Simulation summary

HSE06 predicts that LiVMo3O12 (P1) has a computed Eg of 3.3 eV.
HSE06 gives Si2P4O3F2 (P-1) a computed Eg of 1.4 eV.
r2SCAN gives Hf6N (R-3) a computed Eg of 0.0 eV.
r2SCAN+rVV10 predicts that LuRh3B2 (P6/mmm) has a computed Eg of 0.0 eV.
r2SCAN gives KPb2 (Imma) a computed Eg of 0.0 eV.
DD-r2SCANH with spin-orbit coupling predicts that Cu2ZnGeO4 (Pmn21) has a computed Eg of 1.5 eV.
HSE06 with spin-orbit coupling gives PbLa2S4 (Pnma) a computed Eg of 2.7 eV.
r2SCAN predicts that Li2HgB2 (R-3m) has a computed Eg of 0.0 eV.
r2SCAN gives AsPO4 (Cc) a computed Eg of 5.0 eV.
G0W0 with spin-orbit coupling predicts that Ga2IBr (Amm2) has a computed Eg of 2.2 eV.
r2SCAN+rVV10 predicts that zinc-blende InAs (F-43m) has a computed Eg of 0.1 eV. In experiments on InAs (F-43m), the band gap is 0.35 eV (zincblende, 298 K, direct).
r2SCAN+rVV10 predicts that Na3VOS3 (R3m) has a computed Eg of 1.3 eV.
r2SCAN predicts that CuNbO2F2 (Cmcm) has a computed Eg of 0.8 eV.
r2SCAN predicts that LaRh2B2C (I4/mmm) has a computed Eg of 0.0 eV.
r2SCAN gives SrAuAl (Pnma) a computed Eg of 0.0 eV.
evGW0 predicts that chalcopyrite CdGeP2 (I-42d) has a computed Eg of 1.7 eV. Experiment gives CdGeP2 (I-42d) a band gap of 1.72 eV (chalcopyrite).
HSE06+D3 predicts that MgTe (P4/nmm) has a computed Eg of 1.8 eV. As measured, MgTe (phase not stated) has a band gap of 3.6 eV.
HSE06 gives β-CuGaO2 a computed Eg of 1.6 eV. Measurements on it find a band gap of 1.47 eV (powder, diffuse reflectance absorption edge).
HSE06 gives SbBrF2 (Pmn21) a computed Eg of 5.0 eV.
DD-r2SCANH with spin-orbit coupling predicts that KCu3S2 (P-3m1) has a computed Eg of 2.5 eV. When KCu3S2 (C2/m) is measured, the band gap is 1.46 eV (powder, UV-vis absorption).
HSE06 gives TaSeCl3 (Cmce) a computed Eg of 1.1 eV.
r2SCAN+rVV10 gives Ca3GeTe4 (R3m) a computed Eg of 1.3 eV.
optB86b-vdW predicts that PbBi2Po2Te2 (R-3m) has a computed Eg of 0.3 eV.
PBEsol predicts that HfRhSi (Pnma) has a computed Eg of 0.0 eV.
HSE06 gives CsH (Cmcm) a computed Eg of 3.5 eV. Experimentally, CsH (Fm-3m) has a band gap of 4.4 eV (at zero pressure).
DD-r2SCANH with spin-orbit coupling predicts that La2NBr2F (Ibam) has a computed Eg of 4.5 eV.
HSE06 predicts that Cu2C6N5H4Br (Cc) has a computed Eg of 2.4 eV.
HSE06+D3 predicts that GaHF2 (I4mm) has a computed Eg of 6.1 eV.
HSE06 predicts that NaN3 (I4/mcm) has a computed Eg of 5.0 eV.
HSE06 gives Na3YF6 (P-1) a computed Eg of 8.9 eV.
G0W0 with spin-orbit coupling predicts that scheelite-type TlReO4 has a computed Eg of 5.3 eV.
DD-r2SCANH with spin-orbit coupling gives KSbSe2 (Cc) a computed Eg of 2.5 eV.